Computed values

According to HISS, NbAlW10 (space group P-1) has a density of states within about 0.4 eV of the Fermi level of 0.375 states/eV per atom.
At the optB86b-vdW level, NbCa5O6 (space group C2/m) (+2.4% strain along [100], no Poisson relaxation) shows a density of states within about 0.4 eV of the Fermi level of 0.493 states/eV per atom.
At the vdW-DF3-opt2 level, HfTa3Ti6Ir2 (space group R3m) shows a density of states within about 0.4 eV of the Fermi level of 0.922 states/eV per atom and an energy of mixing from Ta2Ti3Ir and Hf2Ti3Ir in the R-3m structure of 1.094 meV/atom.
At the DFT (PBEsol) level, Nb3TaP3N (space group Cm) shows a density of states within about 0.4 eV of the Fermi level of 0.217 states/eV per atom, a highest zone-centre vibration of the computed cell of 456.2 cm⁻¹ and an energy of mixing from TaNb3P4 and TaNb3N4 in the Cm structure of 153.6 meV/atom.
At the AM05 level, AgAu3 (space group Fmmm) shows a density of states within about 0.4 eV of the Fermi level of 0.289 states/eV per atom.
At the DFT-LDA level, NiPtSr (space group Imma) shows a density of states within about 0.4 eV of the Fermi level of 0.705 states/eV per atom.
At the DFT-LDA level, Sc3CoCu2 (space group P2/m) shows a density of states within about 0.4 eV of the Fermi level of 0.720 states/eV per atom and a largest spin moment on one atom of 0.000 μB.
According to BLYP, Cd3Zn2Sn (space group P4/mmm) has a density of states within about 0.4 eV of the Fermi level of 0.358 states/eV per atom.
According to LAK, Zr3HfH8 (space group I4/mmm) has a density of states within about 0.4 eV of the Fermi level of 0.205 states/eV per atom.
At the r2SCAN meta-GGA level, Sn8Cu2PdIn (space group I4/mmm) shows a density of states within about 0.4 eV of the Fermi level of 0.442 states/eV per atom.
According to OFR2, epsilon-HfH2 (space group I4/mmm) has a density of states within about 0.4 eV of the Fermi level of 0.184 states/eV per atom.
According to BEEF-vdW, ScYS2 (space group Cm) has a density of states within about 0.4 eV of the Fermi level of 0.392 states/eV per atom.
According to SG4, PdAlTe4 (space group P-1) has a density of states within about 0.4 eV of the Fermi level of 0.455 states/eV per atom.
According to r2SCAN meta-GGA, PbMn4Ba2Ge3 (space group Amm2) (remark: doubtful: it relaxed to a cell whose proportions differ from the given one's by over 8%) has a density of states within about 0.4 eV of the Fermi level of 0.321 states/eV per atom, a spin polarisation near the Fermi level of 30.83 %, a highest zone-centre vibration of the computed cell of 223.3 cm⁻¹ and a largest spin moment on one atom of 4.108 μB.
At the DFT (PBEsol) level, InSb (space group P4/nmm) shows a density of states within about 0.4 eV of the Fermi level of 0.360 states/eV per atom and a highest zone-centre vibration of the computed cell of 144.8 cm⁻¹.
At the r2SCAN meta-GGA level, LuLaH4 (space group P4/mmm) (superlattice period 1 + 1) shows a density of states within about 0.4 eV of the Fermi level of 0.252 states/eV per atom, a Drude plasma energy (mean over directions) of 3.997 eV, a Drude plasma energy (in the basal plane) of 4.010 eV, a Drude plasma energy (along c) of 3.971 eV, a resistivity times mean free path, ρλ (mean over directions) of 17.56 10⁻¹⁶ Ω m² and a resistivity times mean free path, ρλ (in the basal plane) of 17.33 10⁻¹⁶ Ω m².
According to r²SCAN+SOC, AuAl (space group P4/nmm) has a density of states within about 0.4 eV of the Fermi level of 0.260 states/eV per atom.
At the vdW-DF2 level, In5Al2As4Bi3 (space group R3m) (on the lattice of In5Al2As4Sb3) shows a density of states within about 0.4 eV of the Fermi level of 0.090 states/eV per atom.
According to r²SCAN+rVV10, SnTaS2Se2 (space group C2/m) has a density of states within about 0.4 eV of the Fermi level of 0.304 states/eV per atom.
At the r2SCAN meta-GGA level, W3Ta8Mo (space group Immm) shows a density of states within about 0.4 eV of the Fermi level of 0.921 states/eV per atom, a highest zone-centre vibration of the computed cell of 216.9 cm⁻¹ and an energy of mixing from WMo3 and WTa3 in the Fm-3m structure of -45.00 meV/atom.
According to r²SCAN+D3(BJ), AgPtCaSr (space group C2) has a density of states within about 0.4 eV of the Fermi level of 0.396 states/eV per atom.
At the SOGGA level, GeSn3 (space group Cmme) shows a density of states within about 0.4 eV of the Fermi level of 0.170 states/eV per atom.
At the DFT-LDA level, PtMn3 (space group P4mm) (remark: not the ground state) shows a density of states within about 0.4 eV of the Fermi level of 1.193 states/eV per atom and a largest spin moment on one atom of 0.000 μB. Measurements on PtMn3 (Pm-3m) find an ordered moment of 3 μB (for Mn, 77 K, neutron powder diffraction).
At the HSE06+D3(BJ) level, W3TaSe7Te (space group P3m1) shows a density of states within about 0.4 eV of the Fermi level of 0.182 states/eV per atom.